Calculated properties

When Hf4VC5 (I4/mmm) is calculated with MACE-MPA-0 (machine-learned potential), the G_VRH is 182.6 GPa, the VRH-averaged elastic modulus E is 446.0 GPa, the elastic constant C11 is 520.6 GPa, the elastic constant C12 is 153.7 GPa, the elastic constant C13 is 121.1 GPa and the elastic constant C33 is 567.6 GPa.
When Ba2InNbO6 (barium indium niobate) (P4/mmm) is calculated with SevenNet-l3i5 (machine-learned potential), the G_VRH is 73.23 GPa, the VRH-averaged elastic modulus E is 184.6 GPa, the elastic constant C11 is 257.0 GPa, the elastic constant C12 is 80.83 GPa, the elastic constant C13 is 73.70 GPa and the elastic constant C33 is 194.6 GPa.
We ran DFT-LDA on SiSn (P63mc) and found that its G_VRH is 43.39 GPa, its VRH-averaged elastic modulus E is 106.9 GPa, its elastic constant C11 is 131.2 GPa, its elastic constant C12 is 39.25 GPa and its elastic constant C13 is 26.36 GPa.
We ran PET-MAD-S 1.6 (machine-learned potential) on hcp aluminum and found that its G_VRH is 30.12 GPa, its VRH-averaged elastic modulus E is 80.92 GPa, its elastic constant C11 is 148.2 GPa, its elastic constant C12 is 75.09 GPa, its elastic constant C13 is 43.35 GPa and its elastic constant C33 is 155.7 GPa. In experiments on Al (Fm-3m), the shear modulus is 26.1 GPa and the Young's modulus is 69 GPa (wire).
We ran GGA-PBEsol on BaIn2P2 (P63/mmc) and found that its G_VRH is 33.36 GPa, its VRH-averaged elastic modulus E is 82.88 GPa, its elastic constant C11 is 97.57 GPa, its elastic constant C12 is 30.31 GPa, its elastic constant C13 is 31.13 GPa and its elastic constant C33 is 101.6 GPa.
We ran MACE-MPA-0 (machine-learned potential) on Li2TaAsO6 (R3) and found that its G_VRH is 110.1 GPa, its VRH-averaged elastic modulus E is 264.2 GPa, its elastic constant C11 is 275.1 GPa, its elastic constant C12 is 50.84 GPa, its elastic constant C13 is 96.29 GPa and its elastic constant C33 is 294.0 GPa.
When RuBiFe2O6 (R3) is calculated with PET-OMat-S (machine-learned potential) (remark: not the ground state), the G_VRH is 39.45 GPa, the VRH-averaged elastic modulus E is 107.2 GPa, the elastic constant C11 is 217.3 GPa, the elastic constant C12 is 124.0 GPa, the elastic constant C13 is 92.75 GPa and the elastic constant C33 is 136.9 GPa.
We ran PET-OMAD-S (machine-learned potential) on VTi2C2N (P-3m1) and found that its G_VRH is 181.6 GPa, its VRH-averaged elastic modulus E is 446.8 GPa, its elastic constant C11 is 503.9 GPa, its elastic constant C12 is 151.5 GPa, its elastic constant C13 is 173.7 GPa and its elastic constant C33 is 482.0 GPa.
We ran PET-OMat-S (machine-learned potential) on PdPt3Ni4Si8 (Pm) and found that its G_VRH is 61.23 GPa, its VRH-averaged elastic modulus E is 163.3 GPa, its ν (Hill average) is 0.333, its longitudinal sound velocity vl (polycrystalline) is 5.311 km/s, its isotropic aggregate VS is 2.656 km/s and its elastic-constant Debye temperature TD is 370.1 K.
When Al5P3As2 (Cm) is calculated with PET-OMat-S (machine-learned potential), the G_VRH is 43.33 GPa, the VRH-averaged elastic modulus E is 109.2 GPa, the ν (Hill average) is 0.260, the Vickers hardness (empirical model) is 6.543 GPa, the longitudinal sound velocity vl (polycrystalline) is 6.827 km/s and the isotropic aggregate VS is 3.888 km/s.
When MnFeAuAl (F-43m) is calculated with MACE-MPA-0 (machine-learned potential), the G_VRH is 42.67 GPa, the VRH-averaged elastic modulus E is 116.8 GPa, the elastic constant C11 is 167.5 GPa, the elastic constant C12 is 138.9 GPa, the elastic constant C44 is 85.04 GPa and the ν (Hill average) is 0.369.
We ran MACE-MPA-0 (machine-learned potential) on In4P3As (R-3m) and found that its G_VRH is 32.65 GPa, its VRH-averaged elastic modulus E is 85.46 GPa, its elastic constant C11 is 117.4 GPa, its elastic constant C12 is 52.16 GPa, its elastic constant C13 is 56.19 GPa and its elastic constant C33 is 107.5 GPa.
When BaAl2ZrO6 (P4/mmm) is calculated with MACE-MPA-0+D3(BJ) (machine-learned potential), the G_VRH is 117.0 GPa, the VRH-averaged elastic modulus E is 289.3 GPa, the elastic constant C11 is 303.0 GPa, the elastic constant C12 is 154.7 GPa, the elastic constant C13 is 102.5 GPa and the elastic constant C33 is 323.4 GPa.
When V8Al2C3N3 (P3m1) is calculated with PET-OMat-S (machine-learned potential), the G_VRH is 145.4 GPa, the VRH-averaged elastic modulus E is 354.9 GPa, the elastic constant C11 is 398.3 GPa, the elastic constant C12 is 110.0 GPa, the elastic constant C13 is 126.2 GPa and the elastic constant C33 is 381.0 GPa.
When CdAl2Se4 (Fd-3m) is calculated with GGA-PBE, the G_VRH is 25.92 GPa, the VRH-averaged elastic modulus E is 68.45 GPa, the elastic constant C11 is 80.12 GPa, the elastic constant C12 is 55.07 GPa and the elastic constant C44 is 42.00 GPa.
We ran r2SCAN+rVV10 on Al4Se3S (P3m1) and found that its G_VRH is 19.30 GPa, its VRH-averaged elastic modulus E is 47.41 GPa, its elastic constant C11 is 104.1 GPa, its elastic constant C12 is 27.72 GPa and its elastic constant C13 is 6.78 GPa.